First-principles data

crystal	space group	system	functional	remark	result	lab value
zinc blende aluminum phosphide	F4̄3m, no. 216	-	GW (G0W0@PBEsol)	-	computed band-gap energy 2.27 eV	band gap 2.5 eV (300 K)
body-centered cubic lithium metal	-	-	GGA-PBEsol	-	maximum phonon frequency at Γ (simulation cell) 337.1 cm-1; ν_VRH 0.365	Poisson's ratio 0.36 (bcc)
trigonal InAg₂Au	P3̄m1, no. 164	-	r²SCAN	-	lowest ω_opt(Γ) (< 0 if imaginary) 45.79 cm-1; ρab (phonon-limited, 300 K) 6.846 uOhm cm; e-ph resistivity at room temperature (I ∥ c) 8.646 uOhm cm; total EPC strength λ 0.417; mean free path of electrons at room temperature 13.54 nm	-
NaCl-type strontium selenide	-	ε_[001] = +1.5%, uniaxial	HSE	-	computed Eg^dir 3.675 eV	unstrained SrSe (NaCl type, Fm-3m): smallest direct gap 4.47 eV (single crystal, 2 K, direct gap at X point)
rhombohedral Cd₂Li₅	R3̄m, no. 166	-	GGA-PBEsol	-	formation energy -0.19 eV/atom	-
cubic Pd₂Si (palladium silicide)	Fm3̄m, no. 225	-	GGA-PBEsol	-	mean atomic volume 15.1 Å^3/atom	Pd2Si (P-62m): volume 13.94 Å³/atom (diffraction)
rosiaite-type lead metaantimonate	-	-	GLLB-SC	-	hole conductivity effective mass (directional harmonic mean) 0.766 m0	-
B3 beryllium sulfide	-	-	GGA-PBEsol	-	theoretical density 2.405 g/cc; nearest-neighbor distance averaged over all atoms 2.096 Å; unit cell dimension a 4.841 Å; average nearest-neighbor distance at the 4-coordinate S site 2.096 Å	density 2.36 g/cm³ (cubic, 298 K), a = 4.862 Å (zinc blende)
Sn3Se2Te	P-3m1	on the lattice of Pb3Se2Te	GGA-PBEsol	-	computed band-gap energy 0.00 eV	-
delafossite copper indium oxide	-	-	GGA-PBEsol	-	arithmetic mean of the Voigt and Reuss shear moduli 37.27 GPa; VRH-averaged elastic modulus E 102.5 GPa; elastic stiffness c11 179.8 GPa; elastic stiffness c12 78.69 GPa; elastic stiffness c13 109.6 GPa	-
trigonal HfTaC₂	P3̄m1, no. 164	-	GGA-PBE	without LO-TO splitting	top zone-centre optical mode 629 cm-1	-
trigonal NbTaSi	P3m1, no. 156	-	GGA-PBEsol	-	mean atomic volume 17.2 Å^3/atom	-